Calculated properties

We ran HSE06 on substitutional Pb on the Bi site in trirutile Bi2MgO6 (12.5% Pb) and found that its calculated largest Eg near the Fermi energy is 0.953 eV and its calculated highest occupied to lowest unoccupied eigenvalue gap is 0.000 eV. Experimentally, undoped Bi2MgO6 (P42/mnm) has an optical gap of 1.8 eV (diffuse reflectance). We ran HSE06 on Al2Ga3Sc3N8 in P-4 and found that its calculated largest Eg near the Fermi energy is 4.070 eV and its calculated highest occupied to lowest unoccupied eigenvalue gap is 4.070 eV. We ran HSE06 on substitutional Ni on the Mg site (site 1 of 2) in WCoMg2O6 in R3 (1 in 8) and found that its calculated largest Eg near the Fermi energy is 3.525 eV, its calculated highest occupied to lowest unoccupied eigenvalue gap is 3.525 eV, its net spin magnetization integrated over the cell is 14 μ_B and its largest atomic spin magnetic moment is 2.662 μ_B. When a nanosheet of NiSn2F6 is calculated with r²SCAN+rVV10, the calculated largest Eg near the Fermi energy is 3.062 eV and the calculated highest occupied to lowest unoccupied eigenvalue gap is 3.062 eV. We ran TPSS on chalcopyrite MgGeP2 and found that its calculated largest Eg near the Fermi energy is 1.533 eV and its calculated highest occupied to lowest unoccupied eigenvalue gap is 1.533 eV. When MgGeP2 (sphalerite, F-43m) is measured, the band gap is 2.0 eV. When substitutional O on the Br site in hexagonal LaBr3 (8.33% O) is calculated with GW (G0W0 from r²SCAN) (remark: doubtful: the cells may differ in a second way, such as a distortion that only some of them made, so their differences needn't come from the stated change), the calculated largest Eg near the Fermi energy is 3.598 eV and the calculated highest occupied to lowest unoccupied eigenvalue gap is 3.300 eV. In experiments on undoped LaBr3 (P63/m), the optical gap is 5.4 eV (10 K, synchrotron luminescence excitation spectra). When a neutral Mn interstitial in FrMnBr3 in P63/mmc (30-atom cell) is calculated with PBEsol (remark: not the ground state), the calculated largest Eg near the Fermi energy is 0.683 eV and the calculated highest occupied to lowest unoccupied eigenvalue gap is 0.000 eV. When a neutral S-on-Se antisite in a sheet of Pt2S3Se (36-atom cell) is calculated with HSE06, the calculated largest Eg near the Fermi energy is 2.453 eV and the calculated highest occupied to lowest unoccupied eigenvalue gap is 2.453 eV. We ran HSE12 on substitutional Bi on the Ru site in RuLaSbO6 in P312 (1 in 6) and found that its calculated largest Eg near the Fermi energy is 0.954 eV, its calculated highest occupied to lowest unoccupied eigenvalue gap is 0.000 eV, its net spin magnetization integrated over the cell is 11 μ_B and its largest atomic spin magnetic moment is 1.623 μ_B. When substitutional Sn on the vanadium site in scheelite-type VScO4 (1 in 10) is calculated with HSE06, the calculated largest Eg near the Fermi energy is 3.658 eV, the calculated highest occupied to lowest unoccupied eigenvalue gap is 0.000 eV, the net spin magnetization integrated over the cell is 1 μ_B and the largest atomic spin magnetic moment is 0.106 μ_B. When undoped VScO4 (I41/amd) is measured, the optical gap is 3.49 eV (77 K, lowest band of the luminescence excitation spectrum). When Al2GeSe in I-42d is calculated with PBE0, the calculated largest Eg near the Fermi energy is 2.478 eV and the calculated highest occupied to lowest unoccupied eigenvalue gap is 2.478 eV. We ran HISS on ZnInYS3 in Cmcm and found that its calculated largest Eg near the Fermi energy is 2.858 eV and its calculated highest occupied to lowest unoccupied eigenvalue gap is 2.858 eV. When substitutional Sn on the P site in Mn2MgP2O8F2 in P-1 (1 in 4) is calculated with PBEsol0 (remark: doubtful: the cell isn't fully relaxed), the calculated largest Eg near the Fermi energy is 3.816 eV, the calculated highest occupied to lowest unoccupied eigenvalue gap is 3.816 eV, the net spin magnetization integrated over the cell is 1 μ_B and the largest atomic spin magnetic moment is 3.394 μ_B. When a nanosheet of RhSbS3 is calculated with r2SCAN, the calculated largest Eg near the Fermi energy is 0.445 eV and the calculated highest occupied to lowest unoccupied eigenvalue gap is 0.445 eV. When α-GeSe is calculated with RS-DDH, the calculated largest Eg near the Fermi energy is 1.248 eV and the calculated highest occupied to lowest unoccupied eigenvalue gap is 1.248 eV. As measured, it has a band gap of 1.2 eV (optical). When SrAl2Te4 in Cccm is calculated with DD-r²SCANH, the calculated largest Eg near the Fermi energy is 2.745 eV and the calculated highest occupied to lowest unoccupied eigenvalue gap is 2.745 eV. We ran HSE06 on the neutral Ir vacancy in IrFr4O4 in C2/m (36-atom cell) (remark: not the ground state; doubtful) and found that its calculated largest Eg near the Fermi energy is 0.622 eV. When substitutional Zn on the Ca site in brownmillerite-type Al2Ca2O5 (1 in 8) is calculated with HSE06, the calculated largest Eg near the Fermi energy is 4.980 eV and the calculated highest occupied to lowest unoccupied eigenvalue gap is 4.980 eV. When AlGa2InAs4 in I-4 is calculated with EV93, the calculated largest Eg near the Fermi energy is 1.128 eV and the calculated highest occupied to lowest unoccupied eigenvalue gap is 1.128 eV. We ran CAM-B3LYP on K3OBr in P4/mbm and found that its calculated largest Eg near the Fermi energy is 5.062 eV and its calculated highest occupied to lowest unoccupied eigenvalue gap is 5.062 eV. We ran HSE06+D3(BJ) on the neutral Te vacancy in Hg2TeBr3 in P21/c (24-atom cell) and found that its calculated largest Eg near the Fermi energy is 2.511 eV and its calculated highest occupied to lowest unoccupied eigenvalue gap is 2.511 eV. In experiments on undoped Hg2TeBr3 (P21/c), the band gap is 2.03 eV (optical absorption edge). When a neutral Cs vacancy in Cs2PbCl2At2 in I4/mmm (35-atom cell) is calculated with DD-RSH-CAM (remark: doubtful: the k-mesh, or the interpolation on it, may be too coarse), the calculated largest Eg near the Fermi energy is 3.159 eV. When the neutral Se vacancy in InYSe3 in R-3 (30-atom cell) is calculated with HSE06, the calculated largest Eg near the Fermi energy is 1.697 eV and the calculated highest occupied to lowest unoccupied eigenvalue gap is 1.697 eV. We ran LC-ωPBE on neutral interstitial Cl in VH4O2Cl2 in C2/m (45-atom cell) (remark: not the ground state; doubtful) and found that its calculated largest Eg near the Fermi energy is 5.677 eV. When wurtzite ZnO is calculated with DD-r²SCANH, the calculated largest Eg near the Fermi energy is 3.292 eV and the calculated highest occupied to lowest unoccupied eigenvalue gap is 3.292 eV. In the lab, it shows a band gap of 3.35 eV (hexagonal). When Ag2TeI4 in I4/m is calculated with M06-SX, the calculated largest Eg near the Fermi energy is 2.822 eV and the calculated highest occupied to lowest unoccupied eigenvalue gap is 2.822 eV. When neutral interstitial Se in Zn3Be2SSe4 in I-4m2 (50-atom cell) is calculated with HSE06, the calculated largest Eg near the Fermi energy is 2.880 eV and the calculated highest occupied to lowest unoccupied eigenvalue gap is 2.880 eV. We ran B3PW91 on Sc substituting for Zn in ZnTe in F-43m (1 in 16) (remark: doubtful: the moment doesn't fit the electron count, so bands are partly filled on this k-mesh) and found that its calculated largest Eg near the Fermi energy is 2.128 eV, its calculated highest occupied to lowest unoccupied eigenvalue gap is 0.000 eV, its net spin magnetization integrated over the cell is 0.750 μ_B and its largest atomic spin magnetic moment is 0.460 μ_B. When undoped ZnTe (F-43m) is measured, the band gap is 2.28 eV (298 K). When Mg2Cd2Zn4AsTe7 in P1 (close pair) is calculated with PBEsol, the calculated largest Eg near the Fermi energy is 1.134 eV and the calculated highest occupied to lowest unoccupied eigenvalue gap is 0.000 eV. We ran HSE06 on substitutional Al on the Ge site (site 3 of 3) in Ge3Si in Pmma (1 in 24) and found that its calculated largest Eg near the Fermi energy is 0.765 eV and its calculated highest occupied to lowest unoccupied eigenvalue gap is 0.000 eV. We ran DD-PBE0 on NbGaF6 in R-3 and found that its calculated largest Eg near the Fermi energy is 6.440 eV and its calculated highest occupied to lowest unoccupied eigenvalue gap is 6.440 eV. We ran evGW0@PBEsol on neutral Tl on the K site (site 1 of 2) in TlK2AsCl6 in R3 (30-atom cell) and found that its calculated largest Eg near the Fermi energy is 3.642 eV and its calculated highest occupied to lowest unoccupied eigenvalue gap is 3.642 eV.